DFT results

Calculations on AlH3 (Pnnm) (+2% uniaxial strain along [100], other dimensions held) with DFT-PBEsol yield an average nearest-neighbor distance of 1.723 Å, a distance from hydrogen to the closest atom in its first coordination shell of 1.714 Å and a longest center-to-vertex distance in the H coordination polyhedron of 1.764 Å.
With optB86b-vdW, we obtain for WS2 (No. 194) a mean atomic volume of 18.0 Å³/atom. Measurements on it find a volume of 17.68 Å³/atom (diffraction).
With DFT-r2SCAN, we obtain for B2 InLa an incompressibility of 51 GPa.
With DFT-PBEsol, we obtain for Zn6SeS2Te3 (No. 157) (ε_biax = +1.6% in the (0001) plane, all other strains zero) an E_strain of 5.049 meV/atom and an average in-plane stress (tensile positive) of 2.038 GPa.
With MACE-MPA-0 (machine-learned potential), we obtain for RuGe (No. 221) a longitudinal sound velocity v_l (polycrystalline) of 5.921 km s⁻¹, a S-wave velocity of the polycrystalline material of 2.849 km s⁻¹ and a Debye temperature from elastic wave velocities of 397.1 K.
With DFT-r2SCAN, we obtain for SrPtZnGa (R3m) a computed band gap of 0.00 eV.
With DFT-r2SCAN, we obtain for Sn3SiO8 (No. 148) (uniaxial [11-20] strain of +2%) an electron effective mass m* of 0.21 m₀.
Calculations on Nb4AsP3 (No. 5) (under biaxial strain of -3% in the (001) plane) with PET-OMat-S (machine-learned potential) yield a mean atomic volume of 15.8 Å³/atom.
Calculations on WVSe2Te2 (No. 187) (non-spin-polarized) with DFT-r2SCAN (remark: doubtful: it includes the strain energy of another functional's geometry) yield a relative energy vs. FM start of 213.7 meV per V atom.
With PET-MAD-S 1.6 (machine-learned potential), we obtain for Hg4STe3 (No. 115) an elastic tensor component C44 of 16.33 GPa, a ν_H of 0.374, a longitudinal sound velocity v_l (polycrystalline) of 2.725 km s⁻¹, a S-wave velocity of the polycrystalline material of 1.221 km s⁻¹ and a Debye temperature from elastic wave velocities of 127.8 K.
Calculations on Pb2ZrTiO6 (No. 38) with DFT-PBE yield a cell parameter a of 4.014 Å, a lattice constant b of 8.007 Å, a ρ of 7.471 g/cc, an average nearest-neighbor distance of 2.034 Å, a distance from lead to the closest atom in its first coordination shell of 2.444 Å and a longest center-to-vertex distance in the Pb coordination polyhedron of 3.029 Å.
Calculations on Hg6SSe2Te3 (No. 156) with DFT-PBEsol yield a formation energy of -0.18 eV atom⁻¹.
Calculations on TiZrC2 (No. 123) with DFT-PBEsol (remark: without LO-TO splitting) yield a highest Γ-point phonon frequency of 639 cm^-1.
With DFT-PBE, we obtain for a 2D slab of NbSe2 (lattice fixed to that of MoSe2) a min. optical phonon freq. at Γ (imag. as negative) of 127.2 cm^-1.
With PET-OMat-S+D3(BJ) (machine-learned potential), we obtain for In2TeSe (No. 160) a min. optical phonon freq. at Γ (imag. as negative) of 33.38 cm^-1.
With DFT-PBE, we obtain for B1 LiCl a formation energy of -1.85 eV atom⁻¹. In the lab, it shows a formation enthalpy of -96 kcal/mol (NaCl structure, 298 K).